compound	symmetry	case	method	remark	result	experimental value
Cs5H3F2	C2/m	-	LDA	-	theoretical minimum direct band gap 2.512 eV	-
hexagonal magnesium boronitride	-	+0.75% biaxial strain in the (0001) plane	HSE06	-	theoretical minimum direct band gap 2.502 eV; E_strain 0.962 meV/atom; average in-plane normal stress (+ tensile, − compressive) 1.635 GPa	-
YScIn2N4 (yttrium scandium indium nitride)	C2/m	+2.4% biaxial strain in the (001) plane	DD-PBE0	-	theoretical minimum direct band gap 2.664 eV	-
MgCd4SSe4	R3m	on the lattice of MgZn4SSe4	PBEsol0	-	theoretical minimum direct band gap 2.777 eV	-
FrCsAt2	P4/mmm	-1.6% biaxial strain in the (001) plane	r2SCAN	-	theoretical minimum direct band gap 3.425 eV	-
ZnMg3S3Se	R3m	+1% biaxial strain in the (11-20) plane	sX-LDA	-	theoretical minimum direct band gap 2.719 eV	-
MgCdSi2As4	I-4	-1.2% uniaxial strain along [110]	PBE0-1/3	-	theoretical minimum direct band gap 3.017 eV	-
ZnPb4Se2Te3	I-4m2	-	r2SCAN+rVV10+SOC	doubtful: the gap is so narrow that the bands may be crossed or inverted	theoretical minimum direct band gap 0.579 eV	-
half-Heusler TiPtSn	-	-	GAM	-	theoretical minimum direct band gap 1.189 eV	-
yttrium monoaluminate perovskite	-	at 3 GPa	r2SCAN+rVV10	-	theoretical minimum direct band gap 6.267 eV	-
Ba2LaSbO6	Fm-3m	-	DSH	-	theoretical minimum direct band gap 7.125 eV	-
LiLa2AuO2Se2	P-4m2	-	r2SCAN	-	theoretical minimum direct band gap 1.604 eV	-
NaHI2	I4/mcm	-	DD-r2SCANH	-	theoretical minimum direct band gap 5.277 eV	-
RaGa2Br6	R3	-	HSE06+D3(BJ)	-	theoretical minimum direct band gap 4.198 eV; Hill-averaged shear modulus G_H 3.15 GPa; VRH-averaged elastic modulus E 8.53 GPa; elastic modulus C11 14.95 GPa; elastic modulus C12 8.33 GPa; elastic modulus C13 5.50 GPa	-
In5AlAs6 (indium aluminum arsenide)	P3m1	-2.25% uniaxial strain along [1-100], other dimensions held	HSE06	-	theoretical minimum direct band gap 0.710 eV; E_strain 4.666 meV/atom; stress along the uniaxial loading direction (positive for tension) -2.441 GPa	-
Cu2GeS2Se	Imm2	+1% biaxial strain in the (001) plane	HISS	doubtful	theoretical minimum direct band gap 1.186 eV	-
calcium molybdenum oxide	Cmcm	on the lattice of SrMoO4	HSE06	-	theoretical minimum direct band gap 5.394 eV	unstrained CaMoO4 (tetragonal scheelite, I41/a): band gap = 3.79 eV (powder, UV-vis diffuse reflectance)
chalcopyrite cadmium tin diphosphide	I-42d	-	HSE06	-	theoretical minimum direct band gap 1.178 eV	band gap = 1.16 eV (chalcopyrite, 300 K, direct, undoped)
scandium orthoarsenate	Cmmm	-	LAK	-	theoretical minimum direct band gap 1.612 eV	-
Ga2TeSe	P-6m2	+2.4% uniaxial strain along [11-20], other dimensions held	HSE06+D3	-	theoretical minimum direct band gap 0.764 eV; E_strain 3.678 meV/atom; stress along the uniaxial loading direction (positive for tension) 1.918 GPa	GaTe0.5Se0.5 (alloy, monoclinic, C2/m): band gap = 1.8 eV (nanostructure, photoluminescence)
MgZn2O3 (magnesium zinc oxide)	I4/mmm	+1.6% biaxial strain in the (001) plane	r2SCAN	-	theoretical minimum direct band gap 3.316 eV	MgZn2O3 (alloy, P63mc): band gap = 3.99 eV (film, optical transmission)
anatase HfO2	I41/amd	-2% uniaxial strain along [001]	r2SCAN	-	theoretical minimum direct band gap 5.224 eV	unstrained HfO2 (phase not stated): smallest direct gap = 5.9 eV
Sr4B2O6BrCl	P3m1	on the lattice of Ba4B2O6BrCl	r2SCAN+D3(BJ)-ATM	-	theoretical minimum direct band gap 3.679 eV	-
α-hexacelsian (barium aluminum silicate)	-	-	MS0	-	theoretical minimum direct band gap 5.759 eV	-